[DFT-LDA] Rb3YCl6 (R-3), on the lattice of Rb3YBr6: calculated smallest direct gap = 4.921 eV
[HSE] ZrSi₂Ge₃ (P3m1, trigonal): calculated smallest direct gap = 0.305 eV
[HSE06+D3] CaMgAsCl (R-3m): calculated smallest direct gap = 3.358 eV
[HSE] TlCdFI₂ (P2₁/m, monoclinic), using the TlCdFBr₂ cell parameters: calculated smallest direct gap = 3.316 eV
[HSE12] ordered Al₀.₇₅Ga₀.₂₅O (P1, triclinic), uniaxially strained by +2.4% along [001]: calculated smallest direct gap = 3.961 eV
[GGA-PBEsol] Rb₃Cd₂Cl₇ (I4/mmm, tetragonal): calculated smallest direct gap = 3.003 eV
[DD-r²SCANH] white P (P-1): calculated smallest direct gap = 4.426 eV [measured: band gap 1.9 eV (fibrous red phosphorus)]
[HISS] ordered Ba₂AuAs₀.₅P₀.₅ (P2/m, monoclinic): calculated smallest direct gap = 1.218 eV
[r²SCAN] CaMg2N2 (P-3m1), -2.25% uniaxial strain along [0001]: calculated smallest direct gap = 2.844 eV [measured: unstrained CaMg2N2 (trigonal P-3m1): band gap 3.2 eV (powder, 300 K, diffuse reflectance)]
[HLE17] NaIrSe₂ (R3̄m, rhombohedral): calculated smallest direct gap = 1.271 eV
[r²SCANh] Mg₂Si (Fm3̄m, cubic), uniaxially strained by -3.6% along [001]: calculated smallest direct gap = 2.792 eV [measured: unstrained Mg2Si (fluorite, Fm-3m): smallest direct gap 2.1 eV (Γ15 to Γ1 transition, from optical spectra)]
[DSH] PtTeCl2 (P21/m): calculated smallest direct gap = 2.579 eV
[HSE] Li₂SrSnTe₂Se₂ (Fmm2, orthorhombic): calculated smallest direct gap = 1.738 eV
[DFT-LDA] Hf₂SnS₄Se₂ (P3̄m1, trigonal), sheared by +3.6% between the [0001] and [11̄00] axes: calculated smallest direct gap = 0.874 eV
[HSE] cubic ZnS: calculated smallest direct gap = 3.392 eV [measured: band gap 3.6 eV (sphalerite, at Γ)]
[GGA-PBEsol] ordered In₀.₅Al₀.₅P₀.₅As₀.₅ (Cc, monoclinic): calculated smallest direct gap = 1.212 eV